Calculated properties

As measured, unstrained In0.5Ga0.5P (alloy, F-43m) has a highest zone-centre phonon of 372 cm⁻¹ (infrared transmission). MACE-MPA-0+D3(BJ) (machine-learned potential) gives CuPt-ordered In$_{0.5}$Ga$_{0.5}$P (R3m) (+1.5% biaxial strain in the (0001) plane) (remark: without LO-TO splitting) a highest zone-center phonon of 350 cm⁻¹.

MACE-MPA-0 (machine-learned potential) predicts that SrAl$_2$PbO$_6$ (Imm2) (remark: without LO-TO splitting) has a highest zone-center phonon of 674 cm⁻¹.

Experimentally, unstrained CsBr (Pm-3m) has a highest zone-centre phonon of 76.39 cm⁻¹ (measured phonon dispersion). PBE+D4 gives rocksalt CsBr (-1.5% biaxial strain in the (001) plane) (remark: without LO-TO splitting) a highest zone-center phonon of 80 cm⁻¹.

MACE-MPA-0 (machine-learned potential) gives Na (P6$_3$/mmc) (remark: without LO-TO splitting) a highest zone-center phonon of 121 cm⁻¹.

DFT (PBE) predicts that Be$_3$CaO$_4$ (I-42m) (remark: without LO-TO splitting) has a highest zone-center phonon of 705 cm⁻¹.

SevenNet-0 (machine-learned potential) gives RuZr$_3$Ni$_2$Si$_3$ (P3m1) (remark: without LO-TO splitting) a highest zone-center phonon of 316 cm⁻¹.

In experiments on Cs2LiInCl6 (R-3m), the highest zone-centre phonon is 321 cm⁻¹ (powder, Raman). WC predicts that Cs2LiInCl6 (Fm-3m) (remark: without LO-TO splitting) has a highest zone-center phonon of 276 cm⁻¹.

DFT (PBE) gives CsGeI2Br (Pmmm) (+1% biaxial strain in the (001) plane) (remark: without LO-TO splitting) a highest zone-center phonon of 129 cm⁻¹.

PET-MAD-S 1.6 (machine-learned potential) predicts that L10 CuNi (remark: without LO-TO splitting) has a highest zone-center phonon of 290 cm⁻¹.

DFT-LDA gives ordered GeSe$_{0.5}$Te$_{0.5}$ (P4/mmm) (at 1.5 GPa) (remark: without LO-TO splitting) a highest zone-center phonon of 112 cm⁻¹.

DFT (r2SCAN) gives W$_2$Ta$_3$ (Fmmm) (on the lattice of W2Mo3) (remark: without LO-TO splitting) a highest zone-center phonon of 223 cm⁻¹.

DFT (PBEsol) gives ScYAl$_2$O$_6$ (P-3m1) (remark: without LO-TO splitting) a highest zone-center phonon of 813 cm⁻¹.

DFT (PBE) predicts that PbSnSSe (Pmm2) (-1.5% biaxial strain in the (001) plane) (remark: without LO-TO splitting) has a highest zone-center phonon of 165 cm⁻¹.

DFT (PBEsol) gives Y2Zr2O5Se2 (I4/mmm) (at 4 GPa) (remark: without LO-TO splitting) a highest zone-center phonon of 853 cm⁻¹.

PET-MAD-S 1.6+D3(BJ) (machine-learned potential) gives ordered RbTa$_{0.5}$Nb$_{0.5}$S$_3$ (Fm-3m) (remark: without LO-TO splitting) a highest zone-center phonon of 464 cm⁻¹.

DFT (PBEsol) gives ordered Ta$_{0.5}$Nb$_{0.5}$P (Imm2) (remark: doubtful: the k-mesh, or the interpolation on it, may be too coarse; without LO-TO splitting) a highest zone-center phonon of 400 cm⁻¹.

PET-OMat-S (machine-learned potential) predicts that trigonal Mg$_3$Sb$_2$ (-0.8% uniaxial strain along [0001]) (remark: without LO-TO splitting) has a highest zone-center phonon of 239 cm⁻¹.

DFT (PBE) predicts that NiAs-type MnSe (-0.5% uniaxial strain along [1-100]) (remark: without LO-TO splitting) has a highest zone-center phonon of 195 cm⁻¹.

DFT (PBE) predicts that ordered Ba$_{0.5}$Sr$_{0.5}$ZrO$_3$ (Pmm2) (remark: without LO-TO splitting) has a highest zone-center phonon of 724 cm⁻¹.

PET-OMAD-S (machine-learned potential) gives ZrSiGeC (R3m) (remark: without LO-TO splitting) a highest zone-center phonon of 674 cm⁻¹.

SevenNet-l3i5 (machine-learned potential) gives CoCu$_2$Al (Cmmm) (remark: without LO-TO splitting) a highest zone-center phonon of 368 cm⁻¹.

When TaAs (I41md) is measured, the highest zone-centre phonon is 261 cm⁻¹ (at room temperature, by polarised Raman scattering, on a single crystal). DFT (PBEsol) gives TaAs (I4$_1$md) (remark: without LO-TO splitting) a highest zone-center phonon of 259 cm⁻¹.

PET-OMat-S (machine-learned potential) predicts that TiPdNi$_2$Si$_8$ (Cmmm) (remark: without LO-TO splitting) has a highest zone-center phonon of 377 cm⁻¹.

In the lab, HgTe (zinc blende, F-43m) shows a highest zone-centre phonon of 116 cm⁻¹ (film, 1.5 K, resonant Raman scattering). PET-MAD-S 1.6 (machine-learned potential) predicts that HgTe (P6$_3$mc) (remark: without LO-TO splitting) has a highest zone-center phonon of 138 cm⁻¹.

MACE-MPA-0 (machine-learned potential) predicts that SrZrPd$_4$Al$_4$ (P4mm) (remark: without LO-TO splitting) has a highest zone-center phonon of 361 cm⁻¹.

PET-MAD-S 1.6 (machine-learned potential) predicts that Au2Ga3Al3 (P-4m2) (remark: without LO-TO splitting) has a highest zone-center phonon of 242 cm⁻¹.

DFT (r2SCAN) gives cristobalite-type BPO4 (I-4) (remark: without LO-TO splitting) a highest zone-center phonon of 1129 cm⁻¹.

Experimentally, unstrained BaF2 (fluorite, Fm-3m) has a highest zone-centre phonon of 240.9 cm⁻¹ (single crystal, 300 K, Raman spectroscopy). revTPSS predicts that fluorite-type BaF$_2$ (-3% biaxial strain in the (110) plane) (remark: without LO-TO splitting) has a highest zone-center phonon of 267 cm⁻¹.

PET-OMat-S (machine-learned potential) gives VNiSi (F-43m) (remark: without LO-TO splitting) a highest zone-center phonon of 334 cm⁻¹.

r2SCAN+D3(BJ)-ATM gives Al$_4$B$_4$N$_4$As$_3$P (P-6m2) (remark: without LO-TO splitting) a highest zone-center phonon of 1021 cm⁻¹.

When BP (zinc blende, F-43m) is measured, the highest zone-centre phonon is 794 cm⁻¹ (300 K, Raman scattering). LAK predicts that wurtzite BP (P6$_3$mc) (remark: without LO-TO splitting) has a highest zone-center phonon of 824 cm⁻¹.

PET-OMat-S (machine-learned potential) predicts that CrMnO$_3$ (R3) (remark: without LO-TO splitting) has a highest zone-center phonon of 598 cm⁻¹.